Simulation summary

crystal & symmetry & case & experimental value & functional & remark & result \\
\hline
Al16Rh7Ti6 & Fm-3m, No. 225 & neutral Ti vacancy (V_{Ti}), 29-atom cell, from the pure elements & - & r2SCAN+rVV10 & - & defect formation energy 2.91 eV \\
AuCuO2 & I4122, No. 98 & substitutional Sn impurity at the Au site (Sn_{Au}), 1 in 8 & - & LDA & doubtful: it includes the strain energy of another functional's geometry & energy of substitution -2.26 eV \\
V3WTa2C6 & P-1, No. 2 & substitutional Ti impurity at the vanadium site (Ti_{V}) (site 2 of 2), 1 in 6 & - & PBEsol & - & DOS within ~0.4 eV of EF 0.411 states/eV per atom \\
AlWTaTi & - & film with its surfaces parallel to the (110) planes, about 12 Å thick & - & PBEsol & - & vacuum work function 4.87 eV \\
Sn4Al2Sr3(010) surface & C2/m, No. 12 & 4.5 Å film & - & PBEsol & - & E_surf 0.76 J/m^2 \\
Fe2ZnAl & I-4m2 & - & - & HSE06 & - & net spin moment 1.35 μB/atom \\
InGa2NiLu3Ge2 & Amm2, No. 38 & - & - & BEEF-vdW & doubtful: it includes the strain energy of another functional's geometry & formation energy from the elements -0.48 eV per atom \\
YSc2GaN & P4/mmm & - & - & HISS & - & DOS within ~0.4 eV of EF 0.389 states/eV per atom \\
Sn3GaPd4Y2 & C222, No. 21 & substitutional Pt impurity at the Pd site (Pt_{Pd}) (site 2 of 3), 1 in 12 & - & r2SCAN+SOC & - & DOS within ~0.4 eV of EF 0.473 states/eV per atom \\
WFe5Al4 & P4/mmm & - & - & r²SCAN & doubtful: it relaxed to a cell whose proportions differ from the given one's by over 8%; without LO-TO splitting & highest-frequency Γ mode without LO–TO splitting 369 cm⁻¹ \\
YScN2 & C2/m & neutral Sc vacancy (site 1 of 2), 32-atom cell & - & PBEsol & doubtful: the moment doesn't fit the electron count, so bands are partly filled on this k-mesh & net spin magnetisation per cell 0.808 Bohr magnetons; maximum atom-resolved spin moment 0.170 Bohr magnetons \\
Ca2Pt4NiGe3 & P-4m2 & neutral H interstitial, 30-atom cell & - & r2SCAN+SOC & - & DOS within ~0.4 eV of EF 0.549 states/eV per atom \\
ordered Hf2Fe2IrRhAl0.5In1.5 & Fmm2, No. 42 & - & - & PBEsol & - & volume 15.2 Å^3/atom \\
CaGe2O5 & P-1 & Hf substituting for Ca, 1 in 4 & - & HSE06 & doubtful: two programs disagree under PBEsol & energy of substitution 1.62 eV \\
YInO3 & P63cm & - & band gap 3.8 eV (powder, diffuse reflectance edge) & vdW-DF2 & - & computed widest band gap in the vicinity of the Fermi level 1.843 eV; computed highest occupied to lowest unoccupied eigenvalue gap 1.843 eV \\
ordered RhAl0.125Ga0.875 & R3, No. 146 & - & - & PBEsol & - & formation energy from the elements -0.68 eV per atom \\